Calculated properties

Task: estimate the an estimate of Ce³⁺'s light (PBEsol ΔSCF and a learned potential's force constants, scaled to measurement) result for LaYS3 [Ibca].
Answer: estimated energy of Ce³⁺'s 5d-4f emission 2.65 eV

Task: estimate the DFT (r2SCAN) result for an interstitial hydrogen atom in tetragonal Mg3BN3 [P4/mmm] (remark: in a cell of 28 atoms, may include the filling of a band).
Answer: binding energy of one added H atom -0.79 eV

Task: estimate the r2SCAN+rVV10 result for orthorhombic Cs2NiAl4Si2 [Ccce].
Answer: formation energy -0.17 eV per atom

Q: What does r2SCAN+rVV10 give for triclinic BC18OF15 [P-1]?
A: The calculated band gap is 3.33 eV.

Q: What does r2SCAN+rVV10 give for orthorhombic Ni2Pd3Te5Se5 [Pca21]?
A: The net magnetic moment is 0.00 μB per atom.

Task: estimate the DFT (r2SCAN) result for rhombohedral V12WN3 [R-3].
Answer: shear modulus 84 GPa and Young's modulus 224 GPa

Task: estimate the DFT (r2SCAN) result for cubic Ag3PO4 [P-43n].
Answer: volume 13.6 Å³ per atom
In experiments on it, the volume is 13.68 Å³/atom (diffraction).

Q: What does r2SCAN+U give for BiNiO3 [R3c]?
A: The shear modulus is 62 GPa and the Young's modulus is 159 GPa.